- SrAlGaSe4 (Ama2): r²SCAN (remark: doubtful) hole mass (harmonic mean over directions) 0.720 m_e
- SnHf2SiO8 (Cmmm): AM05 electron effective mass 0.40 m_e
- Ca2PdRh (Fm-3m): HSE06 calculated band gap 0.00 eV
- cubic ZrPt3: r²SCAN electron-phonon coupling constant λ 0.066, electrons' mean free path at 300 K 93.35 nm
- ordered PbS0.5Se0.5 (C2/m): TASK calculated smallest direct gap 1.404 eV [experiment: PbS0.5Se0.5 (alloy, Fm-3m): band gap 0.33 eV (300 K)]
- AgCuMgSnTe4 (I-4), -1% uniaxial strain along [001]: r²SCAN mean transverse strain 0.391 %
- ordered Mg0.5Zn0.5Te (P-4m2), ε_[001] = +2.4%, uniaxial: PET-MAD-S 1.6 (machine-learned potential) mean lattice thermal conductivity at 300 K 15.19 W/(m K), lattice thermal conductivity across the c axis at 300 K 15.81 W/(m K), lattice thermal conductivity along the c axis at 300 K 13.97 W/(m K), mean lattice thermal conductivity at 300 K with a single isotope of each element 15.93 W/(m K)
- HgBe7S5Se3 (P3m1): r²SCAN lowest optical phonon at the zone centre (negative if imaginary) 28.53 cm⁻¹
- 1T-palladium diselenide, at 15 GPa: HSE12s volume 17.0 Å³/atom [experiment: PdSe2 (Pbca) at ambient pressure: volume 21.20 Å³/atom (diffraction)]
- MgTaPt2 (P4/mmm): HSE06 formation energy -0.88 eV/atom
- V3Te2 (I4/mmm): HSEsol calculated band gap 0.00 eV
- Al2AsSb (P3m1), at 1 GPa: AM05 volume 25.7 Å³/atom
- CoSc2 (I4/mcm): HSE06 calculated band gap 0.00 eV
- ordered Ba0.5Sr0.5Ca2LaNi (I4/mmm): HSE06 calculated band gap 0.00 eV
- In2Al2N3As (Cmm2), at 1.5 GPa: MS2 volume 15.2 Å³/atom
- WMo2 (Fmmm), lattice fixed to that of NbMo2: revTPSS density of states within about 0.2 eV of the Fermi level 0.582 states/eV per atom, mean Fermi velocity 6.953 10⁵ m/s